{"formula": "YNiGe", "sg": "P63/mmc", "xc": "AM05", "remark": "doubtful: it includes the strain energy of another functional's geometry", "formation enthalpy [eV/atom]": -0.78}
{"formula": "NpCo2", "sg": "Fd-3m", "xc": "PET-OMat-S (machine-learned potential)", "formation enthalpy [eV/atom]": -0.07}
{"formula": "PuAsTe", "sg": "P4/nmm", "xc": "PBEsol", "formation enthalpy [eV/atom]": -0.99}
{"formula": "MoRh2", "sg": "I4/mmm", "xc": "MACE-MPA-0 (machine-learned potential)", "formation enthalpy [eV/atom]": -0.16}
{"formula": "Bi2Te3", "sg": "I41md", "xc": "PET-OMat-S (machine-learned potential)", "formation enthalpy [eV/atom]": -0.01, "measured": "Bi2Te3 (R-3m): formation enthalpy -79.21 kJ/mol, or -0.1642 eV/atom (powder, 298 K, EMF of concentration cells)"}
{"formula": "Cd3SeTe2", "sg": "C222", "xc": "r2SCAN", "formation enthalpy [eV/atom]": -0.52}
{"formula": "WCo3Al2", "sg": "P4/mmm", "xc": "PBEsol", "formation enthalpy [eV/atom]": -0.42}
{"formula": "Rb2TlScCl6", "sg": "P4/mmm", "xc": "rev-vdW-DF2", "formation enthalpy [eV/atom]": -1.88}
{"formula": "Ba2LaRuO6", "sg": "P-1", "xc": "PBEsol", "formation enthalpy [eV/atom]": -2.46}
{"formula": "La2YIn3Se6", "sg": "C2/m", "xc": "optB88-vdW", "remark": "doubtful: it includes the strain energy of another functional's geometry", "formation enthalpy [eV/atom]": -1.49}
{"formula": "Ti4Mn3Pd", "sg": "P4/mmm", "xc": "PBEsol", "formation enthalpy [eV/atom]": -0.38}
{"formula": "SrNiGa2", "sg": "Cmcm", "xc": "SevenNet-l3i5 (machine-learned potential)", "formation enthalpy [eV/atom]": -0.44}
{"formula": "SrYF5", "sg": "C2/c", "xc": "BLYP", "remark": "doubtful: it includes the strain energy of another functional's geometry", "formation enthalpy [eV/atom]": -4.27}
{"formula": "Cs2KHfOF5", "sg": "I4mm", "xc": "SevenNet-l3i5+D3(BJ) (machine-learned potential)", "formation enthalpy [eV/atom]": -3.26}
{"formula": "YPt4Ag", "sg": "F-43m", "xc": "RPA@r2SCAN", "remark": "doubtful: it includes the strain energy of another functional's geometry", "formation enthalpy [eV/atom]": -0.73}
{"formula": "K3Rb3H4Br2", "sg": "C2", "xc": "r2SCAN+D4+SOC", "formation enthalpy [eV/atom]": -0.86}
{"formula": "Co4LiIn3", "sg": "P4/mmm", "xc": "r2SCAN+rVV10", "formation enthalpy [eV/atom]": 0.23}
{"formula": "MgPdGa", "sg": "I4mm", "xc": "PET-OMat-S (machine-learned potential)", "formation enthalpy [eV/atom]": -0.56}
{"formula": "Cu2CoSn", "sg": "F-43m", "xc": "PBEsol", "formation enthalpy [eV/atom]": 0.08}
{"formula": "SnZnO2", "sg": "P4mm", "xc": "LAK", "remark": "doubtful: it includes the strain energy of another functional's geometry", "formation enthalpy [eV/atom]": -1.41}
{"formula": "NaIrF6", "sg": "R-3m", "xc": "r2SCAN", "formation enthalpy [eV/atom]": -2.00}
{"formula": "LuBiO4", "sg": "P21/c", "xc": "HSE06", "formation enthalpy [eV/atom]": -1.99}
{"formula": "Cu2PtNiAl4", "sg": "Imma", "xc": "LDA", "remark": "doubtful: it includes the strain energy of another functional's geometry", "formation enthalpy [eV/atom]": -0.57}
{"formula": "RbAg2AuS2", "sg": "C2/m", "case": "C2/m order with 33% unlike pairs", "xc": "r2SCAN", "formation enthalpy [eV/atom]": -0.53}
{"formula": "Sr4WSnO8", "sg": "P4/mmm", "xc": "WC", "remark": "doubtful: it includes the strain energy of another functional's geometry", "formation enthalpy [eV/atom]": -2.50}
{"formula": "MgHg3S2Se2", "sg": "R-3m", "xc": "r2SCAN", "formation enthalpy [eV/atom]": -0.45}
{"formula": "Ni2SiSe4", "sg": "Fd-3m", "xc": "PET-OMat-S (machine-learned potential)", "formation enthalpy [eV/atom]": -0.21}
{"formula": "Ti6TeS", "sg": "Pm", "xc": "PET-OMat-S (machine-learned potential)", "formation enthalpy [eV/atom]": -0.55}
{"formula": "HfNbZn6", "sg": "P4/mmm", "xc": "r2SCAN", "formation enthalpy [eV/atom]": -0.20}
{"formula": "Tl2NiH4", "sg": "I4/mmm", "xc": "SCAN", "remark": "doubtful: it includes the strain energy of another functional's geometry", "formation enthalpy [eV/atom]": 0.24}
{"formula": "Fe3Co4Ni3", "sg": "P3m1", "xc": "PBEsol", "remark": "doubtful", "formation enthalpy [eV/atom]": 0.01}
{"formula": "ScAgGe2", "sg": "P4/nmm", "xc": "PET-MAD-S 1.6 (machine-learned potential)", "formation enthalpy [eV/atom]": -0.35}